At the r2SCAN level, rhombohedral TiV2C2 (space group R-3m, #166) shows a net magnetic moment μ of 0.00 μB per atom. At the r2SCAN+U level, monoclinic Mn2FeSbO6 (space group P21/c, #14) shows a net magnetic moment μ of 0.00 μB per atom. In experiments on Mn2FeSbO6 (ilmenite-type, Fe/Sb disordered, R-3), the saturation moment per atom is 0.435 μB (ceramic, 10 K, SQUID magnetometry). At the r2SCAN level, hexagonal Ca5Al5Sn (space group P-6m2, #187) shows a net magnetic moment μ of 0.00 μB per atom. At the r2SCAN level, Na3ScF6 (space group P21/c) shows a net magnetic moment μ of 0.00 μB per atom. At the r2SCAN level, 2H-AuAlO2 (space group P63/mmc, #194) shows a net magnetic moment μ of 0.00 μB per atom. At the HSE06+D3 level, ilmenite AgSbO3 shows a net magnetic moment μ of 0.00 μB per atom. At the r2SCAN level, monoclinic GaSi3C3N (space group Pm, #6) shows a net magnetic moment μ of 0.00 μB per atom. At the rev-vdW-DF2 level, trigonal Bi2Sn2S5 (space group P-3m1, #164) shows a net magnetic moment μ of 0.00 μB per atom.